DFT results

Task: estimate the HISS result for Cu2MgPtSc4 (space group R-3m).
Answer: calculated band gap 0.00 eV

Task: estimate the DFT-LDA result for a Hf dopant on a Ti site in Al5NiTi (space group R3m) (1/4 substitution).
Answer: N(E) within ~0.4 eV of EF 0.529 states/eV per atom

Task: estimate the vdW-DF2 result for the (10-11) surface of Sn2Se3 (space group R-3c) (8.7 Å film).
Answer: calculated band gap 0.00 eV

Task: estimate the MS2 result for a Ti dopant on a Mn site in Mn4RhTa (space group F-43m) (1/16 substitution) (remark: doubtful: the average over energy may be far from the value at the Fermi level itself, and can even change the other way).
Answer: N(E) within ~0.4 eV of EF 1.117 states/eV per atom

Q: What does HSEsol give for the (111) surface of Cs2CeI6 (space group Fm-3m) (13.6 Å film)?
A: The calculated band gap is 1.90 eV.

Q: What does DFT (PBEsol) give for AlBa2Zn (space group R3m)?
A: The elastic stiffness constant C13 is 6.69 GPa, the elastic stiffness constant C33 is 23.38 GPa, the elastic stiffness constant C44 is 2.36 GPa, the Poisson's ratio from the Hill-averaged bulk and shear moduli is 0.338, the longitudinal sound velocity vl (polycrystalline) is 2.198 km/s and the transverse sound velocity vt of the polycrystalline aggregate is 1.088 km/s.

Q: What does DFT-LDA give for a (11-20) slab of Cd2S2TeZn (space group P3m1) (d_slab = 6.2 Å)?
A: The calculated band gap is 1.69 eV.

Q: What does revTPSS give for a neutral S vacancy (site 4 of 4) in SnGe4S4Se (space group Cm) (30-atom cell)?
A: The calculated widest DOS gap near the Fermi level EF is 0.242 eV and the calculated highest occupied to lowest unoccupied eigenvalue gap is 0.242 eV.

Task: estimate the r²SCAN+rVV10 result for an O dopant on a S site (site 4 of 4) in MnS4Y2 (space group Cmc2_1) (1/16 substitution) (remark: not the ground state; doubtful: it includes the strain energy of another functional's geometry).
Answer: ΔE_sub -1.83 eV

Q: What does HISS give for ZrTa5Ru6 (space group P2/m)?
A: The N(E) within ~0.4 eV of EF is 0.418 states/eV per atom.

Q: What does r²SCAN-L give for Hf2NiPdSi2 (space group R3m)?
A: The cell volume per atom is 17.2 Å³/atom.

Q: What does HSE12s give for a (0 0 1) slab of MgO5Si2 (space group Cmcm) (d_slab = 14.4 Å)?
A: The calculated band gap is 5.62 eV.

Task: estimate the HSE06 hybrid DFT result for neutral Sn on the Si site (site 5 of 6) in Si6Sn (space group C2/m) (42 atoms per supercell).
Answer: calculated widest DOS gap near the Fermi level EF 0.227 eV and calculated highest occupied to lowest unoccupied eigenvalue gap 0.227 eV

Task: estimate the r²SCAN+D3(BJ) result for BiHg7O8 (space group Cm) (dopants on nearby sites).
Answer: unit-cell edge length a 13.58 Å, unit-cell parameter b 10.74 Å, lattice constant c 9.478 Å and minimum distance between the two bismuth atoms 3.677 Å

Q: What does HSE06 hybrid DFT give for a neutral Si vacancy in SnGeSi2O8 (space group P2/m) (48-atom cell)?
A: The calculated widest DOS gap near the Fermi level EF is 2.516 eV, the calculated highest occupied to lowest unoccupied eigenvalue gap is 1.607 eV, the total spin moment per cell is 4 Bohr magnetons and the max. atomic spin moment ms is 0.741 Bohr magnetons.

Q: What does DFT (PBEsol) give for the (110) surface of CrNiN2 (space group I-42d) (9.1 Å film)?
A: The specific surface energy is 1.56 J/m2.

Task: estimate the DFT (PBEsol) result for a (10-11) slab of indium(III) telluride (In2Te3) (space group R-3c) (d_slab = 12.2 Å).
Answer: E_vac − E_CBM 4.67 eV

Q: What does HSE06 hybrid DFT give for a (1 0 0) slab of CsF5Pb2 (space group I4/mmm) (d_slab = 9.4 Å) (remark: doubtful: the cells may differ in a second way, such as a distortion that only some of them made, so their differences needn't come from the stated change)?
A: The calculated minimum direct band gap is 5.493 eV.

Q: What does optB88-vdW give for a Cd dopant on a Pd site (10-fold site) in Pd3S (space group Cmcm) (1/24 substitution) (remark: doubtful: it includes the strain energy of another functional's geometry)?
A: The ΔE_sub is 0.11 eV.

Task: estimate the DFT (PBEsol) result for a neutral missing O atom (4-fold site) in BaMnO8S2 (space group R-3) (36 atoms per supercell).
Answer: total spin moment per cell 15 Bohr magnetons and max. atomic spin moment ms 4.330 Bohr magnetons

Q: What does r2SCAN meta-GGA give for calcium ruthenium trioxide (CaRuO3) (space group R-3c) (remark: doubtful)?
A: The softest optical mode frequency at q = 0 (negative if unstable) is 42.48 cm^-1.

Q: What does mBEEF give for a neutral missing Si atom (11-fold site) in Fe2Si3 (space group P-3m1) (Si-rich case, periodic cell with 30 atoms) (remark: doubtful: it includes the strain energy of another functional's geometry)?
A: The formation energy E_f is 2.76 eV.

Q: What does DFT (PBEsol) give for the (010) surface of La6PS5 (space group C2/m) (18.6 Å film)?
A: The N(E) within ~0.2 eV of EF is 0.465 states/eV per atom.

Task: estimate the r²SCAN+rVV10 result for an I dopant on a S site (site 1 of 6) in In2Na2S6Si (space group Cc) (1/24 substitution).
Answer: ΔE_sub 1.55 eV

Task: estimate the r2SCAN meta-GGA result for a neutral missing Nb atom (site 1 of 2) in C8Nb3TaTi4 (space group C2/m) (48 atoms per supercell).
Answer: N(E) within ~0.4 eV of EF 0.230 states/eV per atom

Task: estimate the AM05 result for a Cl dopant on an O site (6-fold site) in K3NO3 (space group I4cm) (1/12 substitution).
Answer: calculated widest DOS gap near the Fermi level EF 1.491 eV and calculated highest occupied to lowest unoccupied eigenvalue gap 0.000 eV

Task: estimate the HSE06 hybrid DFT result for a (11-20) slab of As3In5NSb (space group R3m) (d_slab = 6.3 Å).
Answer: ionization potential 5.37 eV

Q: What does HISS give for a Ti dopant on a Ca site in davemaoite (calcium metasilicate) (space group Pm-3m) (1/8 substitution)?
A: The calculated highest occupied to lowest unoccupied eigenvalue gap is 4.581 eV, the total spin moment per cell is 2 Bohr magnetons and the max. atomic spin moment ms is 1.734 Bohr magnetons.

Task: estimate the optB88-vdW result for neutral interstitial H in Hf2S10TaZr2 (space group P-3m1) (45-atom supercell, elemental reference states) (remark: doubtful: it includes the strain energy of another functional's geometry).
Answer: formation energy E_f 0.97 eV

In experiments on bulk GePb4Se5 (alloy, Fm-3m), the band gap is 0.35 eV (300 K).
Q: What does HSE06 hybrid DFT give for a (1 1 0) slab of GePb4Se5 (space group I4) (d_slab = 13.4 Å)?
A: The calculated band gap is 1.53 eV.

Task: estimate the RS-DDH result for a neutral Mn interstitial in MnWO4 (space group Cmcm) (36-atom cell) (remark: not the ground state; doubtful).
Answer: calculated widest DOS gap near the Fermi level EF 1.553 eV

Task: estimate the HSE06 hybrid DFT result for Ba5CaO6 (space group C2/m).
Answer: mean Ba–neighbor distance (6 nearest neighbors) 2.743 Å